Sn2PtS4Se2 in No. 156, keeping the Ti2PtS4Se2 lattice
functional: r²SCAN+D3(BJ)
calculated smallest valence-to-conduction band gap at the same k-point: 1.437 eV

ordered Cd0.25Hg0.25Zn0.5Se in No. 111
functional: r²SCAN
calculated smallest valence-to-conduction band gap at the same k-point: 0.792 eV

SnPb4Se2Te3 in R3m
functional: HISS
calculated smallest valence-to-conduction band gap at the same k-point: 0.770 eV

Zn2PCl2 in No. 12
functional: HSE06
calculated smallest valence-to-conduction band gap at the same k-point: 3.609 eV

SnSi5 in No. 119, under uniaxial strain of +3% in the [001] direction
functional: revPBE0
calculated smallest valence-to-conduction band gap at the same k-point: 1.743 eV

CsLiMgO2 in No. 12
functional: r²SCAN
calculated smallest valence-to-conduction band gap at the same k-point: 4.378 eV

ordered In0.25Al0.75P0.5Sb0.5 in No. 160, +1% isotropic strain within the (0001) plane
functional: r²SCAN0
calculated smallest valence-to-conduction band gap at the same k-point: 2.044 eV

layered hexagonal MgMoN2, at 6 GPa
functional: HSE06
calculated smallest valence-to-conduction band gap at the same k-point: 2.401 eV

Cs3NaS in Pm-3m
functional: B3PW91
calculated smallest valence-to-conduction band gap at the same k-point: 1.440 eV

ordered CaS0.5Se0.5 in No. 166, under biaxial strain of +1.5% in the (0001) plane, other dimensions fixed
functional: r²SCANh
calculated smallest valence-to-conduction band gap at the same k-point: 4.104 eV

ordered Cs0.25K0.75H in No. 139, at 4.5 GPa
functional: HSE06
calculated smallest valence-to-conduction band gap at the same k-point: 3.214 eV

Ba2MgF6 in No. 139
functional: HSE06
calculated smallest valence-to-conduction band gap at the same k-point: 9.046 eV

CaPbCdO2Cl2 in Cm
functional: HSE06
calculated smallest valence-to-conduction band gap at the same k-point: 4.135 eV

SrPtO3 in No. 74, +2% isotropic strain within the (100) plane
functional: AM05
remark: doubtful: the gap is so narrow that the bands may be crossed or inverted
calculated smallest valence-to-conduction band gap at the same k-point: 0.203 eV

Ga2TaAsO8 in No. 65, under biaxial strain of -3.6% in the (010) plane, other dimensions fixed
functional: DSH+SOC
calculated smallest valence-to-conduction band gap at the same k-point: 4.924 eV

ordered Ge0.5Si0.5C in No. 115, +2% isotropic strain within the (001) plane
functional: GFN1-xTB (tight binding)
calculated smallest valence-to-conduction band gap at the same k-point: 3.015 eV

SrMg2Ti2O7 in Imm2, -1% uniaxial strain along [100]
functional: RS-DDH
calculated smallest valence-to-conduction band gap at the same k-point: 5.133 eV

MgSc2O4 in No. 74
functional: HSE06
calculated smallest valence-to-conduction band gap at the same k-point: 6.181 eV
GH: 68.87 GPa
Young's modulus (Voigt–Reuss–Hill average): 181.3 GPa
Poisson's ratio νH in the Hill approximation: 0.316
longitudinal sound velocity vl (polycrystalline): 8.441 km s⁻¹
vt (polycrystal): 4.374 km s⁻¹

LiMgZrAu in F-43m
functional: HSE06
calculated smallest valence-to-conduction band gap at the same k-point: 0.587 eV

NaNbO3 in P4mm
functional: r²SCAN
calculated smallest valence-to-conduction band gap at the same k-point: 3.057 eV
observed: NaNbO3 (Pbcm): smallest direct gap 4.45 eV (295 K, spectroscopic ellipsometry)

tetragonal MgF2, sheared by +4.5% between the [001] and [110] axes
functional: GLLB-SC
calculated smallest valence-to-conduction band gap at the same k-point: 12.65 eV
observed: unstrained MgF2 (P42/mnm): band gap 12.4 eV (reflectance)

Rb3OI in Pm-3m
functional: WC
calculated smallest valence-to-conduction band gap at the same k-point: 0.592 eV

delafossite CuInO2, under uniaxial strain of +1% in the [0001] direction
functional: HSE06
calculated smallest valence-to-conduction band gap at the same k-point: 2.559 eV

NaLiZrSe3 in No. 12, +0.8% isotropic strain within the (001) plane
functional: DD-RSH-CAM
calculated smallest valence-to-conduction band gap at the same k-point: 2.520 eV